Computed values

| Formula | Symmetry | System | Method | Theoretical band gap [eV] | experimental value |
|---|---|---|---|---|---|
| AlInO3 | R3c | on the lattice of ScInO3 | DFT-PBE | 1.5 | - |
| Ba$_{2}$YInSe$_{5}$ | Cmc2$_{1}$, no. 36 | +4.5% equibiaxial strain in (001), other strain components zero | PBE0@PBE | 2.5 | unstrained Ba2YInSe5 (Cmc21): band gap 2.31 eV (powder, diffuse reflectance) |
| Ge$_{4}$S$_{2}$SeTe | Pm, no. 6 | +2% equibiaxial strain in (001), other strain components zero | GW (G0W0@PBE) | 1.1 | - |
| Ba$_{5}$P$_{4}$ | Pnma, no. 62 | uniaxial strain ε = +0.8% along [001] | B3LYP | 2.2 | - |